crystal, space group, system, functional, remark, result, experiment
NaLiMn4S8, F-43m, -, DFT-PBEsol, -, unit cell dimension a 9.900 Å; theoretical density 3.465 g cm⁻³; mean nearest-neighbour distance 2.336 Å; shortest S–neighbor distance in the first coordination shell 2.311 Å; first-shell S bond distance (max.) 2.468 Å, -
trigonal TaNbWC3, P3m1, -0.75% uniaxial deformation along [0001], DFT-PBEsol, -, "strain energy Es 0.802 meV atom⁻¹; σ (uniaxial, tension positive) -3.123 GPa", -
MgHgZnS3, P3m1, -2.4% biaxial strain in the (0001) plane, DFT-PBEsol, doubtful, ⟨ε∞⟩ 6.609; static refractive index n(0) averaged over directions 2.571, -
Y2Al3BN6, Cm, -, DFT-PBE, -, "unit cell dimension a 12.27 Å; cell length b 3.172 Å; lattice constant c 7.683 Å; theoretical density 3.933 g cm⁻³; mean nearest-neighbour distance 1.840 Å; ∠(a, c) of the conventional cell 92.79 deg", -
NaCl-type stannous sulfide, -, -, r2SCAN+rVV10, -, bulk modulus B 62 GPa, "SnS (Pnma): bulk modulus = 38.68 GPa (polycrystal, 97% dense, ultrasonic speeds)"
NaCl-type silver monochloride, -, -1.5% uniaxial deformation along [110], HSE06@PBE, -, calculated band gap 2.29 eV, "unstrained AgCl (Fm-3m): band gap = 3.25 eV (0 K, indirect)"
WMoO6, -, sheet, DFT-PBE, doubtful, electron affinity 8.57 eV, -
tetragonal SnZnO2, P4mm, -, rVV10, -, calculated minimum direct band gap 1.791 eV, -
trigonal NbWMo, P3m1, P = 2 GPa, PW91, -, atomic volume 16.4 Å^3/atom, -
rhombohedral HfAu3, R-3m, -, r2SCAN+rVV10, -, calculated band gap 0.00 eV, -
hexagonal PbZnSe2, P-6m2, -, DFT (LDA), -, E_f -0.34 eV/atom, -
monoclinic CdSb2, P21/m, -, DFT-PBEsol, doubtful, density of states within about 0.2 eV of the Fermi energy 0.385 states/eV per atom, -